monoclinic C$_{22}$F$_{14}$ (C2/m), (001) surface plane; r2SCAN+rVV10; ionization potential 5.93 eV [experimental value: C22F14 (P21/c): ionisation energy 6.65 eV (film, 3.6 nm, (100) face, 295 K, UPS)]
triclinic Li$_4$P$_2$O$_7$ (P-1), (010) surface plane; r2SCAN; ionization potential 7.01 eV
orthorhombic GeSe$_2$ (Ibam), (110) surface plane; r2SCAN+rVV10; ionization potential 6.03 eV
Cu4TiS4 (I-42m), (001) surface; r2SCAN+rVV10; ionization potential 5.82 eV
Ba2CaB6O12 (R-3), (01-15) surface; r2SCAN; ionization potential 5.86 eV
orthorhombic VYO$_3$ (Pnma), (121) surface plane; r2SCAN+rVV10; ionization potential 3.95 eV
Bi3AlSb2O11 (Pc), (010) surface plane; r2SCAN; ionization potential 6.41 eV
cubic ZrMgF$_6$ (Fm-3m), (100) surface plane; r2SCAN; ionization potential 10.39 eV
AgIn2AsSe2 (I-4m2), (001) surface; r2SCAN+rVV10; ionization potential 5.34 eV
orthorhombic AgAsSe (Pbcn), (100) surface plane; r2SCAN; ionization potential 4.82 eV
Hf(CN2)2 (Pbcn), (010) surface; r2SCAN+rVV10; ionization potential 6.82 eV
CaHgZn2Te4 (I-42m), (102) surface; r2SCAN+rVV10; ionization potential 5.86 eV
chalcopyrite MgSiAs$_2$, (110) surface plane; r2SCAN; ionization potential 5.46 eV
beta-As2Te3 (R-3m), (0001) surface; r2SCAN+rVV10; ionization potential 4.99 eV
triclinic Gd(C$_6$H$_4$O$_3$N)(SO$_4$)·2H$_2$O (P-1), (010) surface plane; r2SCAN+rVV10; ionization potential 6.60 eV
Be2TeSe (R3m), (11-20) surface; r2SCAN; ionization potential 5.60 eV